How well do first-principles methods describe C9H12ClN (P-1)?

Volume. Calculations give 9.48 Å³/atom with r2SCAN+rVV10. Measurements give 9.92 Å³/atom (173 K, diffraction).